SnGeO₂ (Pmc2₁, No. 26) by rev-vdW-DF2 -> formation energy per atom -1.3 eV per atom
In₃GaPSb₂As (Pmm2, No. 25), uniaxially strained by -2% along [001] by DFT (PBEsol) -> lowest zone-center optical phonon frequency (negative if imaginary) 38.82 cm^-1
CaAu₃ (I4/mmm, No. 139) by DFT (PBE) (remark: doubtful: it includes the strain energy of another functional's geometry) -> formation energy per atom -0.5 eV per atom
Co₂ZrTi₂ (I4/mmm, No. 139) by DFT (PBEsol) -> formation energy per atom 0.0 eV per atom
V₄C₂AsCl (P6̄m2, No. 187) by LAK -> density of states within about 0.2 eV of the Fermi energy 0.846 states/eV per atom
titanium monosilicide (P6₃/mmc, No. 194) by DFT (PBEsol) -> mass per unit volume 3.843 g cm⁻³, average nearest-neighbor distance 2.556 Å, cell parameter a 3.408 Å, unit-cell edge length c 6.526 Å, shortest Ti–X distance (X any atom) 2.556 Å [expt.: TiSi (Pnma): density = 4.21 g/cm³ (X-ray)]
2H delafossite copper indium oxide, uniaxially strained by +3% along [0001] by PET-OMAD-S (machine-learned potential) -> E(ε) − E(0) 9.339 meV/atom, uniaxial stress σ (positive in tension) 7.305 GPa
InGa₃Al₂N₆ (Cm, No. 8) by DFT (LDA) -> cell parameter a 11.76 Å, unit-cell parameter b 3.184 Å, unit-cell edge length c 7.584 Å, mass per unit volume 5.599 g cm⁻³, average nearest-neighbor distance 1.915 Å, β (conventional cell) 105.2 °
In₃GaO₆ (R3, No. 146), (112̄0)-plane biaxial strain: -1.2% by DFT (PBEsol) -> me* 0.17 m0
LuOs2Si2 (I4/mmm) by PET-OMat-S (machine-learned potential) -> atomic volume 17 Å³/atom
lead metastannate (P4mm, No. 99) by DFT (PBEsol) (remark: doubtful) -> unit-cell edge length c 4.123 Å
HfZr₂TiO₈ (Amm2, No. 38) by DFT (PBEsol) -> atomic volume 11 Å³/atom
zinc-blende ZnS, +1.5% biaxial strain in (110), no Poisson relaxation by WC -> calculated min. direct gap 1.868 eV [expt.: unstrained ZnS (zincblende, F-43m): band gap = 3.7 eV (300 K)]
rutile SnO2 (P42/mnm) by DFT (PBE) -> G_VRH 86.21 GPa, Young's modulus (Voigt–Reuss–Hill average) 222.2 GPa, elastic stiffness constant C11 214.6 GPa, elastic stiffness constant C12 143.7 GPa, elastic stiffness constant C13 129.7 GPa [expt.: shear modulus = 101.8 GPa (cassiterite (rutile structure), 298 K, isotropic average), Young's modulus = 263 GPa (298 K), C11 = 262 GPa (single crystal, ultrasonic pulse superposition), C12 = 177.2 GPa (cassiterite (rutile structure), 298 K), C13 = 155.5 GPa (single crystal)]
normal spinel magnesium aluminum oxide by MACE-MPA-0 (machine-learned potential) -> formation energy per atom -3.1 eV per atom [expt.: formation enthalpy = -2299 kJ/mol (298 K, NIST-JANAF thermochemical tables)]
CoNiGeSi (Pmc2₁, No. 26) by DFT (PBE) -> density of states within about 0.2 eV of the Fermi energy 0.344 states/eV per atom
Mn2FeNi (P4/mmm), -2.25% biaxial strain in the (100) plane, other dimensions held by MEAM (force field) -> E(ε) − E(0) 12.26 meV/atom, direction-averaged in-plane stress σip (positive for tension) -7.776 GPa
BaPbTi₂O₆ (Amm2, No. 38) by DFT (r2SCAN) -> atomic volume 13 Å³/atom
In₃GaSbP₃ (R3m, No. 160) by DFT (r2SCAN) (remark: without LO-TO splitting) -> highest Γ-point phonon frequency 313 cm^-1
ScGaN2 (P-3m1) by DFT (PBEsol) -> calculated VBM–CBM gap 0.5 eV
beta-tin Ge (I41/amd) by DFT (PBEsol) -> atomic volume 18 Å³/atom [expt.: Ge (Fd-3m): volume = 22.64 Å³/atom (298 K, diffraction)]
Ga₂AlAs₃ (Imm2, No. 44) by DFT (PBEsol) -> maximum first-shell As–neighbour separation r_max 2.467 Å
Ge₅SiN₈ (R3̄m, No. 166), (112̄0)-plane biaxial strain: +0.75% by PET-MAD-S 1.6+D3(BJ) (machine-learned potential) -> atomic volume 10 Å³/atom
SbNbTe4 (Cmmm) by DFT (LDA) -> formation energy per atom 0.0 eV per atom